| Crystal | Space group | System | measured | Theory | Remark | Result |
|---|---|---|---|---|---|---|
| ordered In0.6Ga0.4As0.4Sb0.6 | R3m | - | - | SevenNet-0 (machine-learned potential) | without LO-TO splitting | highest zone-center phonon frequency 196 cm-1 |
| Sc3Au2Rh | P4/mmm | - | - | SevenNet-0 (machine-learned potential) | without LO-TO splitting | highest zone-center phonon frequency 185 cm-1 |
| CaCuF4 | P21/c | - | - | WC | - | largest spin moment on one atom 0.721 μB |
| ordered In0.2Al0.8P | I-4 | - | - | PET-OMAD-S (machine-learned potential) | - | formation energy -0.49 eV/atom |
| CdHg3Zn2Se6 | Cm | - | - | DFT (PBEsol) | - | bulk modulus 54 GPa |
| Ca2SnGeSe4 | P2/m | -2.25% biaxial strain in the (001) plane | - | DFT (LDA) | - | volume 23.8 Å³/atom |
| Ca2SF2 | P-3m1 | - | - | PET-OMat-S (machine-learned potential) | - | volume 17.7 Å³/atom |
| CaAuZn2Sn | I4mm | - | - | DFT (PBEsol) | - | formation energy -0.42 eV/atom |
| Ca4H5F3 | P-43m | - | - | PET-OMAD-S (machine-learned potential) | - | volume 13.0 Å³/atom |
| Hf4Al | I4/m | - | - | r2SCAN-L | - | density of states within about 0.2 eV of the Fermi level 1.169 states/eV per atom |
| Mn2SnS4 | Cmmm | +0.75% shear strain between [010] and [100] | - | DFT (PBEsol) | without LO-TO splitting | highest zone-center phonon frequency 303 cm-1 |
| ordered CaHf0.5Zr0.5Sb0.5P1.5 | Pm | at 2 GPa | - | hybrid DFT (HSE06) | - | theoretical band gap 0.00 eV |
| ordered Ga0.75Al0.25As0.5Sb0.5 | Pmm2 | - | - | PET-OMAD-S (machine-learned potential) | without LO-TO splitting | highest zone-center phonon frequency 346 cm-1 |
| Cu3Ni | I4/mmm | - | - | DFT (r2SCAN) | - | volume 11.1 Å³/atom |
| Ca3Cu2Zn2P4 | P-3m1 | -4.5% uniaxial strain along [0001], other dimensions held | - | DFT (r2SCAN) | - | energy relative to the unstrained cell 14.83 meV/atom; uniaxial stress, positive in tension -5.838 GPa |
| InGaAlSb3 | Cmc21 | - | - | PBE0 | - | theoretical band gap 1.52 eV |
| ZrAl3-type Pd3In | I4/mmm | - | - | LDA+SOC | - | density of states within about 0.2 eV of the Fermi level 0.454 states/eV per atom |
| CsTlTeSe4 | Cm | - | - | DFT (PBEsol) | - | theoretical band gap 0.63 eV |
| Zr3CoAu5Al3 | Imm2 | - | - | N12 | - | volume 17.1 Å³/atom |
| ordered Mg0.5Hg0.5S0.25Se0.25Te0.5 | Cmm2 | on the lattice of Cd2Hg2SSeTe2 | - | sX-LDA | - | theoretical smallest direct gap 0.804 eV |
| PbB2HfO6 | R-3 | - | - | DFT (PBEsol) | - | bulk modulus 114 GPa |
| LaYBi2 | R-3m | - | - | hybrid DFT (HSE06) | - | lowest optical phonon at the zone centre (negative if imaginary) 83.76 cm⁻¹ |
| H2SO4 | C2/c | - | volume 11.15 Å³/atom (diffraction) | PET-OMAD-S+D3(BJ) (machine-learned potential) | - | volume 10.6 Å³/atom |
| FeZn2 | Cmcm | - | - | SevenNet-0 (machine-learned potential) | doubtful: it relaxed to a cell whose proportions differ from the given one's by over 8% | volume 13.6 Å³/atom |